{"compound": "boron monophosphide", "space_group": "R-3m", "system": "Ge incorporated on the P sublattice, dopant: Ge, 12.5%", "method": "DFT-PBE", "calculated largest eigenvalue gap in the neighborhood of the Fermi level [eV]": 0.333, "calculated occupied-unoccupied gap [eV]": 0.000, "experimental value": "undoped BP (zinc blende, F-43m): band gap = 2.02 eV (single crystal, 298 K, indirect, photo-emf at Au contact)"}
{"compound": "antifluorite dipotassium telluride", "system": "(111)-oriented surface, 14.3-Å-thick slab", "method": "PET-OMAD-S+D3(BJ) (machine-learned potential)", "surface energy [J/m^2]": 0.28}
{"compound": "perovskite NaSbO3", "space_group": "Pnma", "system": "(100) surface, 8.2 Å film", "method": "HSE06@PBE", "calculated energy band gap [eV]": 2.57, "experimental value": "bulk NaSbO3 (ilmenite, R-3): band gap = 3.6 eV"}
{"compound": "palladium(II) selenite", "space_group": "P2_1/m", "system": "two-dimensional (2D) nanosheet, number of layers: 2", "method": "optB88-vdW", "ionization energy [eV]": 5.31}
{"compound": "LiCaH3", "space_group": "Pm-3m", "method": "DFT-r2SCAN", "conduction-band effective mass [m0]": 0.48}
{"compound": "TiGe2O6", "space_group": "C2", "system": "(001)-oriented surface, 11.6-Å-thick slab", "method": "RPBE", "remark": "doubtful: it includes the strain energy of another functional's geometry", "surface energy [J/m^2]": 0.77}
{"compound": "Sn2Si5Ge7", "space_group": "Imm2", "method": "DFT-PBEsol", "calculated occupied-unoccupied gap [eV]": 0.175}
{"compound": "CSi4", "space_group": "P1", "method": "DFT (LDA)", "calculated energy band gap [eV]": 0.00, "experimental value": "Si0.8C0.2 (alloy, amorphous): band gap = 2.0 eV (film, plasma-deposited from SiH4 and C2H4)"}
{"compound": "sinoite (disilicon dinitride oxide)", "system": "neutral Si vacancy defect, simulation box of 30 atoms", "method": "DFT-PBEsol", "calculated largest eigenvalue gap in the neighborhood of the Fermi level [eV]": 4.244, "calculated occupied-unoccupied gap [eV]": 0.172}
{"compound": "Pt2SSe3", "space_group": "Pm", "system": "two-dimensional (2D) nanosheet, 1 layer thick", "method": "r2SCAN+D3(BJ)", "remark": "doubtful", "ionization energy [eV]": 5.92}
{"compound": "gallium(II) chloride", "space_group": "Pnna", "system": "(001)-oriented surface, 14.2-Å-thick slab", "method": "HSE06@PBE", "calculated minimum vertical band gap [eV]": 4.737}
{"compound": "PtPdGeSi", "space_group": "P21/m", "system": "Sb substituting for Ge, 1 in 8", "method": "r2SCAN+rVV10", "remark": "doubtful: it includes the strain energy of another functional's geometry", "substitutional energy [eV]": 0.71}
{"compound": "WMoSe4", "space_group": "P-6m2", "system": "neutral Se vacancy defect (next to 3 Mo), simulation box of 24 atoms", "method": "PBE+D3(BJ)", "calculated largest eigenvalue gap in the neighborhood of the Fermi level [eV]": 0.206, "calculated occupied-unoccupied gap [eV]": 0.206, "experimental value": "Mo0.5W0.5Se2 (monolayer, P63/mmc): optical gap = 1.57 eV (monolayer, 300 K, photoluminescence)"}
{"compound": "TaNbAsP", "space_group": "Imm2", "system": "(100)-oriented surface, 6.7-Å-thick slab", "method": "DFT-PBE", "DOS within ~0.2 eV of EF [states/eV per atom]": 0.503}
{"compound": "Ga3Sb2P", "space_group": "Cm", "method": "DFT-r2SCAN", "mean atomic volume [A^3/atom]": 25.7}
{"compound": "B2 ruthenium monoaluminide", "system": "(110)-oriented surface, 16.8-Å-thick slab", "method": "r2SCAN+rVV10", "remark": "doubtful: it includes the strain energy of another functional's geometry", "surface energy [J/m^2]": 2.76}
{"compound": "NbMoS4", "space_group": "P-6m2", "system": "Sb incorporated on the S sublattice (next to 3 Nb), dopant: Sb, 2.78%", "method": "rVV10", "a-axis lattice constant [angstrom]": 3.280, "lattice constant c [angstrom]": 12.58, "doped-site bond distance d_avg, averaged over the 3 nearest neighbours [angstrom]": 3.015, "relative change in mean atomic volume [%]": 1.259}
{"compound": "SnSiO4", "space_group": "C222_1", "method": "DFT-r2SCAN", "ΔEf [eV per atom]": -2.21}
{"compound": "Ti3NiSi4", "space_group": "Pmc21", "method": "DFT-r2SCAN", "DOS within ~0.4 eV of EF [states/eV per atom]": 0.499}
{"compound": "IrCo2NiAl4", "space_group": "P4/mmm", "system": "Pd substituting for Ni, 1 in 4", "method": "DFT (LDA)", "remark": "doubtful: it includes the strain energy of another functional's geometry", "substitutional energy [eV]": -0.20}
{"compound": "Sr2MnO4", "system": "(001) thin film, t ≈ 12 Å, outermost Sr atoms replaced with Pb", "method": "DFT-PBE", "average nearest-neighbor distance [angstrom]": 2.106, "out-of-plane distance between the outermost atoms [angstrom]": 10.08, "dNN between a substituted site and the rest of the film [angstrom]": 2.655}
{"compound": "Ga5AlAs4Sb2", "space_group": "P1", "system": "neutral Ga vacancy (site 4 of 5), 24-atom cell, from the pure elements", "method": "DFT-PBEsol", "remark": "doubtful", "E_form [eV]": 2.95}
{"compound": "W3Re", "space_group": "Immm", "system": "(010)-oriented surface, 8.9-Å-thick slab", "method": "DFT-PBEsol", "surface energy [J/m^2]": 3.48}
{"compound": "SnGeSi6", "space_group": "R3m", "system": "neutral Ge vacancy defect, 32-atom cell, chemical potentials of the pure elements", "method": "rSCAN", "remark": "doubtful: it includes the strain energy of another functional's geometry", "E_form [eV]": 2.72}
{"compound": "VNbC2", "space_group": "R-3m", "system": "(10-10) surface, 3.5 Å film", "method": "DFT-PBE", "DOS within ~0.2 eV of EF [states/eV per atom]": 0.583}
{"compound": "WMoGeSi3", "space_group": "Amm2", "system": "(010)-oriented surface, 9.1-Å-thick slab", "method": "SCAN", "remark": "doubtful: it includes the strain energy of another functional's geometry", "surface energy [J/m^2]": 2.31}
{"compound": "Al4PAs3", "space_group": "Pmm2", "system": "Ge incorporated on the P sublattice, doped at 1 in 4, biaxially strained by -2.4% in the (001) plane", "method": "MACE-MPA-0 (machine-learned potential)", "substitutional energy [eV]": 1.94}
{"compound": "Sr2TiNbO6", "space_group": "Fm-3m", "method": "SevenNet-0 (machine-learned potential)", "mean atomic volume [A^3/atom]": 13.0}
{"compound": "Ba2TeS5", "space_group": "Cmm2", "method": "DFT-PBEsol", "ΔEf [eV per atom]": -1.14}
{"compound": "Ta2VC3", "space_group": "I4/mmm", "system": "neutral C vacancy defect (next to 2 Ta and 4 V), simulation box of 30 atoms", "method": "rev-vdW-DF2", "DOS within ~0.4 eV of EF [states/eV per atom]": 0.422}
{"compound": "PdCuSi2Ge2", "space_group": "R3m", "system": "In incorporated on the Si sublattice (10-fold site), substitution level 1/8", "method": "DFT-PBE", "DOS within ~0.4 eV of EF [states/eV per atom]": 0.352}
{"compound": "lanthanum diantimonide", "space_group": "Cmce", "system": "(110)-oriented surface, 4.5-Å-thick slab", "method": "DFT-PBE", "surface energy [J/m^2]": 0.40}